DFT results

Formula & Symmetry & Functional & Remark & Result & lab value \\
\hline
mohite (Cu₂SnS₃) & - & AM05 & - & volume per atom 20 Å^3/atom & volume = 20.06 Å³/atom (293 K, diffraction) \\
YBCO (Ba2YCu3O7) & - & r2SCAN+D3 & - & volume per atom 13 Å^3/atom & volume = 13.24 Å³/atom (diffraction) \\
BaHgS₂ & #26 & SCAN & - & heat of formation -1.4 eV atom⁻¹ & - \\
orthorhombic InVO₄ & - & vdW-DF-cx & - & B0 80 GPa & bulk modulus = 69 GPa (CrVO4-type) \\
CsCl-type LuPd & - & vdW-DF-cx & - & net spin moment 0.0 μ_B/atom & - \\
TbFeO3 & Pnma & DFT-HSE06 & 4f levels left out & computed minimum direct energy gap 3.63 eV & - \\
RbPSe₆ & #29 & RPBE & it relaxed far from the starting structure & computed minimum direct energy gap 1.71 eV & - \\
PrNi₅ & #191 & revPBE+D3 & - & heat of formation -0.2 eV atom⁻¹ & formation enthalpy = -0.2774 eV/atom (CaCu5 type) \\
herzenbergite (SnS) & - & DFT-r2SCAN & - & crystal cohesive energy 3.57 eV atom⁻¹ & cohesive energy = 682 kJ/mol (heats of formation) \\
Ru₂Ge₃ & #116 & r2SCAN+D3 & - & lattice constant a 5.713 angstrom; unit-cell edge length c 9.227 angstrom & a = 5.709 Å (tetragonal Ru2Si3 type, x-ray diffraction) \\
double perovskite Ba₂ZnWO₆ & - & HSEsol & - & computed band gap 4.5 eV & - \\
KIO₄ & #88 & revPBE+D3 & - & static dielectric constant κ 6 & static permittivity = 5.09 (scheelite structure, polycrystal, 298 K) \\